Calculated properties

Q: What does rev-vdW-DF2 give for ZrTaTe4 (P-3m1) (+1.5% uniaxial strain along [11-20])?
A: The volume is 28 Å^3/atom.

Task: estimate the DFT (LDA) result for Sr2HfZrO6 (P4/mbm).
Answer: volume 13 Å^3/atom

Q: What does MACE-MPA-0 (machine-learned potential) give for Si2CGe (R3m) (+1% uniaxial strain along [0001])?
A: The E(ε) − E(0) is 0.381 meV per atom and the axial stress under uniaxial loading (tensile positive) is 0.694 GPa.

Task: estimate the rigid-ion Morse (force field) result for rhombohedral GeMg2O6Zr (#146).
Answer: modulus of rigidity (Hill average) 76.64 GPa, Young's modulus E in the Hill approximation 198.8 GPa, C11 329.1 GPa, C12 135.6 GPa, C13 85.29 GPa and C33 232.2 GPa

Task: estimate the DFT-PBE result for SnSi3 (Fmm2) (+1.5% biaxial strain in the (010) plane, other dimensions held) (remark: doubtful: the gap is so narrow that the bands may be crossed or inverted).
Answer: theoretical minimum vertical band gap 0.238 eV

Q: What does DFT-PBEsol give for orthorhombic Al3AsPSb (#44)?
A: The B0 is 69 GPa.

Task: estimate the PBE+U result for tetragonal CrIrLiO4 (#95).
Answer: highest spin magnetic moment among all atomic sites 2.680 μ_B

Task: estimate the PET-MAD-S 1.6 (machine-learned potential) result for trigonal ordered Mg0.25Cd0.75S0.5Se0.5 (#156) (lattice parameters set to MgZn3S2Se2 values).
Answer: min. optical phonon freq. at Γ (imag. as negative) -29.92 cm^-1

Task: estimate the DFT-PBE result for monoclinic Al2B3N3P2 (#8) (under 15 GPa pressure) (remark: doubtful).
Answer: mh* (harmonic average over directions) 0.441 m_e

Q: What does PET-OMat-S (machine-learned potential) give for tetragonal PbSSnTe (#123)?
A: The B0 is 44 GPa.

Task: estimate the PBE+D3(BJ) result for WNb3S7Se (P3m1) (at 6 GPa) (remark: doubtful).
Answer: density of states within about 0.4 eV of the Fermi energy 0.530 states/eV per atom

Q: What does DFT (r2SCAN) give for rhombohedral ordered W0.5Mo0.5 (#166) (remark: doubtful: it includes the strain energy of another functional's geometry)?
A: The ΔEf is 0.4 eV per atom.

Task: estimate the MACE-MPA-0 (machine-learned potential) result for monoclinic CoGe2PdPt2Si2 (#6).
Answer: ΔEf -0.5 eV per atom

As measured, SrZnO2 (Pnma) has a volume of 13.90 Å³/atom (diffraction).
Q: What does rigid-ion Morse (force field) give for SrZnO2 (Pnma)?
A: The volume is 14 Å^3/atom.

Q: What does DFT (r2SCAN) give for monoclinic ordered Ta0.375Nb0.625N (#6) (under 16 GPa pressure)?
A: The density of states within about 0.4 eV of the Fermi energy is 0.163 states/eV per atom.

Q: What does DFT (LDA) give for cubic Mn3Te4Zn (#215) (lattice parameters set to ZnCd3Te4 values)?
A: The net spin moment is 1.9 μB/atom.